DFT results

HSE predicts that TiO2 (P42/nmc) (at 8 GPa) has a computed minimum direct band gap of 4.016 eV. As measured, TiO2 (anatase, I41/amd) at ambient pressure has a smallest direct gap of 3.5 eV.

GGA-PBEsol gives ScTaPd2Ge2 (R3m) (on the lattice of ScTaPd2Sn2) a computed minimum direct band gap of 1.021 eV.

GGA-PBE gives As3Ga6P2Sb (Cm, monoclinic) a computed minimum direct band gap of 0.288 eV.

r2SCAN+rVV10 predicts that an atomically thin sheet of Bi3SbTe6 has a computed minimum direct band gap of 1.305 eV.

GW (G0W0@PBE) gives CaO3Sn (Amm2, orthorhombic) a computed minimum direct band gap of 4.329 eV.

GLLB-SC predicts that wurtzite CdSe (+1.6% biaxial strain in the (0001) plane) has a computed minimum direct band gap of 1.453 eV. Experimentally, unstrained CdSe (hexagonal, P63mc) has a band gap of 1.74 eV.

rev-vdW-DF2 predicts that Ge4SSe3 (Pm, monoclinic) (-1% biaxial strain in the (001) plane) has a computed minimum direct band gap of 0.826 eV.

revPBE predicts that HfTi3O8 (Cmmm) (+0.75% uniaxial strain along [010]) has a computed minimum direct band gap of 2.188 eV.

DFT-LDA gives Ge4S2SeTe (Pm) (+2% biaxial strain in the (001) plane, other dimensions held) a computed minimum direct band gap of 0.739 eV.

r2SCAN+D4 predicts that Bi2SeTe (P3m1, trigonal) (+1.5% biaxial strain in the (0001) plane) (remark: doubtful: the k-points may have missed a band edge, or a crossing of bands) has a computed minimum direct band gap of 0.163 eV.

PBE+D3 gives SiO2 (P3121) (+3.6% biaxial strain in the (0001) plane, other dimensions held) a computed minimum direct band gap of 6.404 eV. In experiments on unstrained SiO2 (P42/mnm), the optical gap is 8.75 eV (single crystal, 290 K, optical absorption threshold).

GLLB-SC predicts that galena (PbS) (Fm-3m) has a computed minimum direct band gap of 0.943 eV. When PbS (Fm-3m) is measured, the smallest direct gap is 0.41 eV (rocksalt, 300 K, direct).

PBE0@PBE gives tetragonal GeO2 (+4.5% shear strain between [100] and [001]) a computed minimum direct band gap of 4.163 eV. When unstrained GeO2 (rutile, P42/mnm) is measured, the band gap is 4.68 eV (10 K, optical absorption).

HSE gives AgClINa (P4/mmm, tetragonal) a computed minimum direct band gap of 4.008 eV.

GW (G0W0@PBE) predicts that InAlPAs (Pmm2) (+1.2% biaxial strain in the (001) plane) has a computed minimum direct band gap of 1.452 eV.

HSE gives O2SnZn (P3m1, trigonal) a computed minimum direct band gap of 0.938 eV.

r²SCAN predicts that HfSn3O8 (P-42m) (at 2 GPa) has a computed minimum direct band gap of 2.545 eV.

HSE03 gives HfKLaO6Ti (F-43m, cubic) (at 2 GPa) a computed minimum direct band gap of 3.609 eV.

HSE06@PBE gives Al2AsGa2P3 (Cm, monoclinic) a computed minimum direct band gap of 1.984 eV.

HSE predicts that an atomically thin sheet of Bi2GeTe4 (-1% uniaxial strain along a shortest lattice vector) has a computed minimum direct band gap of 1.512 eV.

GGA-PBEsol predicts that AsCa3Sb (Pm-3m, cubic) has a computed minimum direct band gap of 0.431 eV.

GGA-PBE gives AlN (F-43m) (+2.4% uniaxial strain along [111], other dimensions held) a computed minimum direct band gap of 3.659 eV. When AlN (F-43m) is measured, the smallest direct gap is 5.93 eV (film, spectroscopic ellipsometry).

GGA-PBEsol predicts that Al2GaP3 (Imm2, orthorhombic) has a computed minimum direct band gap of 1.780 eV.

GGA-PBEsol gives PbSnHf2O6 (P4/mmm) a computed minimum direct band gap of 1.980 eV.

HSE03 gives SrZrO3 (Amm2) (at 1.5 GPa) a computed minimum direct band gap of 5.140 eV.

GLLB-SC gives BrCd2ClMg2P2 (C2, monoclinic) (+1.5% uniaxial strain along [010]) a computed minimum direct band gap of 3.569 eV.

HSE06@PBE predicts that a sheet of TlGaS2 (-1% biaxial strain in its plane) has a computed minimum direct band gap of 2.131 eV.

HSE06@PBE gives AlGaN2 (P3m1) a computed minimum direct band gap of 4.232 eV.

GGA-PBEsol gives LiNaNb2O6 (R3, rhombohedral) (-3.6% biaxial strain in the (0001) plane, other dimensions held) a computed minimum direct band gap of 3.329 eV.

PW91 predicts that GeSSe (Cc) has a computed minimum direct band gap of 1.998 eV.

GW (G0W0@PBEsol) predicts that Al2GaInP4 (Pm, monoclinic) has a computed minimum direct band gap of 2.184 eV.

WC predicts that HLiNb2O6 (R3, rhombohedral) (at 3 GPa) has a computed minimum direct band gap of 3.051 eV.